Mo (-0.5% uniaxial strain along [110]) was studied in LDA, where its V/N equals 15.1 Å³ per atom. Measurements on unstrained Mo (Im-3m) find a volume of 15.59 Å³/atom (diffraction).

Sn4STe3 in C2/m was studied in PBEsol (remark: without LO-TO splitting), where its highest-frequency Γ mode without LO–TO splitting equals 152 cm^-1.